r2SCAN+SOC gives C13H14ClNO2S2 [P21] a spin-orbit-induced spin splitting in the valence band of 0.00 meV and a conduction-band spin splitting Δc of 0.00 meV.

r²SCAN gives the bismuth cadmium niobium oxide Bi₆CdNb₃O₁₈ [P1, no. 1] a Bi 6s orbital occupancy per atom of 1.7, a bismuth 6s band centre (filled states only, valence band top at zero) of -8.00 eV, a Bi 6p orbital occupancy per atom of 1.3, a bismuth 6p band centre (filled states only, valence band top at zero) of -3.43 eV, a Cd 4d orbital occupancy per atom of 9.9 and a cadmium 4d band centre (filled states only, valence band top at zero) of -6.48 eV.

r²SCAN predicts that intermetallic ScGa₄ [Imma, no. 74] has a Sc-3d N(EF) per eV per Sc atom of 0.43, a Ga-4s N(EF) per eV per Ga atom of 0.066 and a Ga-4p N(EF) per eV per Ga atom of 0.17.

r²SCAN gives intermetallic Y₆NiIr [Pmc2₁, no. 26] an avg. Bader vol. (Y) of 23.6 Å3, an avg. Bader vol. (Ni) of 34.3 Å3 and an avg. Bader vol. (Ir) of 40.2 Å3.

r²SCAN gives the cesium yttrium cadmium fluoride Cs₂YCd₃F₁₂ [R3̄m, no. 166] a perceptual lightness L* of 18, a CIELAB red-green coordinate a* of 9, a yellowness (b*) of 6 and a chroma in the CIE L*a*b* colour space of 11.

r2SCAN+rVV10 gives intermetallic PdPtBi₆ [R3̄, no. 148] a hyperbolic bandwidth of 0.00 eV and a mean ε2 over 800–2500 nm (interband only, no Drude term) of 74.

r²SCAN gives intermetallic Ba₂CaPt₄Sn₃ [P4̄m2, no. 115] a reflectance at 450 nm of 33 %, a reflectance at 550 nm of 46 %, a reflectance at 633 nm of 59 % and a reflectance at 650 nm of 60 %.

r2SCAN+rVV10 predicts that the cesium copper americium sulfide CsCuAmS₃ [Cmcm, no. 63] has a heat of formation of -1.4 eV/atom.

r²SCAN gives SrIrAl2 [R3m] an atomic volume of 23 A^3/atom.

r²SCAN gives half-Heusler CoSnZr a magnetization M of 0.0 Bohr magnetons per atom.

r²SCAN gives intermetallic Pd₁₂AgSn₃ [P4/mmm, no. 123] an ε″ (interband, 3 eV) of 11 and an ε″ (interband, 5 eV) of 5.6.

HSE gives Na2Nb4O11 [Cc] a computed Eg^dir of 4.44 eV and a computed Eg^SOC of 4.25 eV. As measured, Na2Nb4O11 (C2/c) has a band gap of 3.6 eV (powder).

r2SCAN+rVV10 gives C₁₄H₁₈BrClN₂ [P1̄, no. 2] an n-type DOS effective mass of 12 m_e, a conduction band effective density of states Nc at 300 K of 1.1e+21 cm⁻³, a spacing of the two lowest CBs of 0.08 eV, a DOS effective mass m*_DOS (holes) of 17 m_e, a Nv at 300 K of 1.7e+21 cm⁻³ and an energy offset between the first and second valence bands of 0.00 eV.

r²SCAN predicts that the lanthanum gold zinc arsenide LaAuZnAs₂ [P3m1, no. 156] has a nearest-neighbour bond length d(Au–As) of 2.55 angstrom, a nearest-neighbour bond length d(Zn–As) of 2.55 angstrom and a nearest-neighbour bond length d(La–As) of 3.07 angstrom.

r2SCAN+U predicts that the rubidium silver copper fluoride RbAg₄Cu₃F₁₂ [Im3̄, no. 204] has a nearest-neighbour bond length d(Cu–F) of 1.89 angstrom, a nearest-neighbour bond length d(Ag–F) of 2.35 angstrom and a nearest-neighbour bond length d(Rb–F) of 3.11 angstrom.

r²SCAN gives cubic silver oxide a principal component of the electric field gradient at the silver site of -19.3 ×10²¹ V/m², a ηQ(Ag) of 0.00 and a principal component of the electric field gradient at the oxygen site of 0.00 ×10²¹ V/m².